| Formula | Space group | Case | Functional | Remark | Result | expt. |
|---|---|---|---|---|---|---|
| Sc₂AlN₃ | C2/c, #15 | - | DFT-PBEsol | - | shortest nearest-neighbor distance 2.084 Å | - |
| Hf₂CuAl₃ | Cm, #8 | - | MACE-MPA-0 (machine-learned potential) | - | volume 16.9 Å^3/atom | - |
| GeSiC2 | R3m | (11-20) surface, 9.5 Å film, hydrogen-capped | r2SCAN+D3(BJ) | - | E_vac − E_CBM 2.46 eV | - |
| NaTaSO2 | P4/mmm | - | SevenNet-l3i5 (machine-learned potential) | doubtful: the cell and its end members may not have kept one structure | ΔE_mix vs. Pm3̄m NaTaO₃ and Pm3̄m NaTaS₃ 41.74 meV atom⁻¹ | - |
| In₂AsP | P3m1, #156 | - | SevenNet-0 (machine-learned potential) | - | bulk modulus K 51 GPa | - |
| rock-salt LiCl | Fm3̄m, #225 | - | DFT-r2SCAN | doubtful | volume 16.3 Å^3/atom | volume = 17.00 Å³/atom (diffraction) |
| MgCdZn₄O₆ (010) | Cm, #8 | 10.0-Å-thick slab | vdW-DF-cx | - | E_vac − E_CBM 4.94 eV | - |
| face-centered cubic Ni (111) | - | 14.0-Å-thick slab | EAM (force field) | - | surface energy γ 1.63 J/m^2 | Ni (Fm-3m): mean surface energy = 1.9 J/m² (solid-vapour, near melting point) |
| MgSnN₂ (112̄0) | P6̄m2, #187 | 3.7-Å-thick slab | DFT-PBE | - | ionization energy 4.77 eV | - |
| rutile-type IrO₂ | - | - | DFT-PBEsol | - | lattice constant a 4.484 Å; lattice parameter c 3.165 Å | a = 4.49, c = 3.14 Å (rutile) |
| wurtzite ZnTe | P63mc | (11-20) surface, 6.4 Å film | HSE06@PBE | - | E_vac − E_CBM 3.27 eV | ZnTe (cubic, F-43m): electron affinity = 3.53 eV (298 K) |
| W₂CoPtP₂ (100) | Pmn2₁, #31 | 7.9-Å-thick slab | DFT-PBE | - | surface energy γ 1.84 J/m^2 | - |
| MgHg₂Te₃ (100) | I4̄m2, #119 | 6.9-Å-thick slab | DFT-r2SCAN | - | E_vac − E_CBM 3.98 eV | - |
| ScInAlN₃ (010) | Imm2, #44 | 8.9-Å-thick slab | DFT-PBEsol | - | surface energy γ 1.02 J/m^2 | - |
| Mg4TeSe3 | P-43m | - | DFT-PBE | - | mass density 3.345 g/cm3; mean nearest-neighbor separation 2.634 Å; lattice constant a 6.120 Å; average distance between Te and its 4 nearest neighbours 2.760 Å; average distance between Se and its 4 nearest neighbours 2.615 Å | - |
| Zn₂PBr | P3m1, #156 | - | PBE+D3(BJ) | - | lowest zone-center optical phonon frequency (negative if imaginary) 45.66 cm⁻¹ | - |